Calculations on BaSrHfZrO6 (P42/mmc) with LDA (remark: doubtful: it includes the strain energy of another functional's geometry) yield a total energy with respect to the P4/nmm-ordered phase of 1.962 meV/atom.

With MACE-MPA-0+D3(BJ) (machine-learned potential), we obtain for MgCdZn₃Te₅ (R3m) a formation energy per atom of -0.45 eV atom⁻¹.

With GGA-PBEsol, we obtain for VNbSiN (R3m) (at p = 6 GPa) an atomic volume of 12.0 Å3/atom.

Calculations on Cu₂In₃ (C2/m) with LDA yield a mean density of states in a window of roughly ±0.2 eV centred on EF of 0.364 states/eV per atom.

With HSE06+D3(BJ), we obtain for MgCd₂HgTe₄ (Cm) (+1.2% uniaxial deformation along [001]) a calculated direct band gap of 1.486 eV.

Calculations on LiCo₂O₄ (Imma) with r²SCAN (remark: not the ground state; doubtful: it includes the strain energy of another functional's geometry) yield a formation energy per atom of -1.39 eV atom⁻¹.

With GGA-PBEsol, we obtain for V₂SiN₂S₂ (P6̄m2) (remark: doubtful) a modulus of rigidity (Hill average) of 124.7 GPa, a Young's modulus E in the Hill approximation of 310.6 GPa, an elastic tensor component C11 of 377.2 GPa, an elastic tensor component C12 of 179.4 GPa, an elastic tensor component C13 of 78.29 GPa and an elastic tensor component C33 of 407.6 GPa.

With GGA-PBEsol, we obtain for Pt₂Si (P6₃/mmc) an atomic volume of 14.6 Å3/atom. Experiment gives Pt2Si (I4/mmm) a volume of 15.49 Å³/atom (diffraction).

With optB88-vdW, we obtain for 3R-WS₂ a calculated band gap Eg of 1.06 eV. Experiment gives it an optical gap of 2.07 eV (3R).

With PBE+U, we obtain for LiFe₃F₇ (C2/c) a unit-cell parameter a of 12.50 Å, a b lattice parameter of 7.172 Å, a c-axis lattice parameter of 7.523 Å and a β angle of the conventional unit cell of 125.2 deg.

Calculations on BeGeP₂ (I4̄2d) (+3% uniaxial deformation along [001]) with GGA-PBEsol (remark: without LO-TO splitting) yield a top zone-centre optical mode of 603 cm^-1.

With r²SCAN, we obtain for Ge₃Sn (P2/m) (remark: without LO-TO splitting) a top zone-centre optical mode of 280 cm^-1.

Calculations on In₃AsSb₂ (Imm2) with revPBE yield an elastic-constant Debye temperature TD of 201.5 K.

With r²SCAN+rVV10, we obtain for CuTiO₂ (R3̄m) a mean density of states in a window of roughly ±0.2 eV centred on EF of 0.560 states/eV per atom and an average vF of 3.014 10⁵ m/s.

Calculations on ScInTe₃ (P3m1) with PBE+D3(BJ) (remark: doubtful: the gap is so narrow that the bands may be inverted) yield an average electron effective mass of 0.44 m_0.

Calculations on SnGeSTe (R3m) (ε_biax = -1.2% in the (0001) plane) with GGA-PBEsol yield an atomic volume of 24.8 Å3/atom.

Calculations on RbTlSnF₆ (P3m1) (lattice fixed to that of CsTlSnF₆) with GGA-PBE yield an average nearest-neighbour interatomic distance of 2.193 Å and a ⟨d⟩ from the Rb site to its 9 NNs of 3.239 Å.

With LDA, we obtain for MgCdZn₄O₆ (P3m1) (uniaxial strain ∥ [11̄00]: +1.5%, transverse dimensions constant) a calculated band gap Eg of 0.26 eV.

Calculations on HfNbTi2O8 (P422) with revTPSS yield a highest spin moment of any atom of 0.753 Bohr magnetons.

With PET-OMat-S (machine-learned potential), we obtain for Fe3Ni3C2 (C2) a modulus of rigidity (Hill average) of 80.84 GPa and a Young's modulus E in the Hill approximation of 215.6 GPa.

With SevenNet-0 (machine-learned potential), we obtain for CsLaCl4 (R-3m) (at 1.5 GPa) a lowest optical phonon frequency at Γ (imaginary shown as negative) of 45.53 cm^-1.

Calculations on Zn₂SeTe (R3m) ((0001) in-plane biaxial strain of -3%, no out-of-plane cell relaxation) with PET-MAD-S 1.6 (machine-learned potential) yield an energy difference ΔE with respect to the unstrained lattice of 19.60 meV/atom and a mean in-plane stress σ∥ (positive = tensile) of -4.377 GPa.

With HSE06@PBE, we obtain for CsCdClI₂ (Pmmm) a calculated band gap Eg of 2.53 eV.

With GGA-PBEsol, we obtain for VTa2NbO8 (Cmm2) (+2% biaxial strain in the (001) plane) an atomic volume of 11.6 Å3/atom.

Calculations on zinc-blende BP (F4̄3m) ((001) in-plane biaxial strain of +2.4%, no out-of-plane cell relaxation) with GGA-PBE (remark: without LO-TO splitting) yield a top zone-centre optical mode of 764 cm^-1. When unstrained BP (zinc blende, F-43m) is measured, the highest zone-centre phonon is 794 cm⁻¹ (300 K, Raman scattering).

With PET-OMAD-S (machine-learned potential), we obtain for Ti₂TaNbSi₂Ge₂ (Pmm2) (ε_biax = +1% in the (010) plane) an energy difference ΔE with respect to the unstrained lattice of 2.864 meV/atom and a mean in-plane stress σ∥ (positive = tensile) of 2.888 GPa.

Calculations on LaYRu4Sb4 (C2/m) with GGA-PBEsol (remark: doubtful: it includes the strain energy of another functional's geometry) yield a formation energy per atom of -0.44 eV atom⁻¹.

With SevenNet-l3i5 (machine-learned potential), we obtain for Pt₂Ru₂GeSi (R3m) an incompressibility of 197 GPa.

Calculations on Bi2O2Se (I4/mmm) (+1.6% biaxial strain in the (001) plane) with MACE-MPA-0 (machine-learned potential) (remark: without LO-TO splitting) yield a top zone-centre optical mode of 400 cm^-1.

Calculations on SrGeMoO₆ (P312) (ε_biax = -0.75% in the (112̄0) plane) with GGA-PBE yield a unit-cell parameter a of 5.131 Å, a c-axis lattice parameter of 5.365 Å, a density of 4.749 g/cc, an average nearest-neighbour interatomic distance of 1.990 Å, a minimum first-shell distance around Mo of 1.922 Å and a longest Mo bond length in the first coordination shell of 1.937 Å.

Calculations on In₄Al₂B₂Sb₃As₅ (Pm) with GGA-PBEsol yield a total energy with respect to the Amm2-ordered phase of 11.18 meV/atom.

With PET-OMat-S (machine-learned potential), we obtain for MgPb₂S₂Se (Imm2) ((001) in-plane biaxial strain of -4.5%, no out-of-plane cell relaxation) an energy difference ΔE with respect to the unstrained lattice of 41.99 meV/atom and a mean in-plane stress σ∥ (positive = tensile) of -6.583 GPa.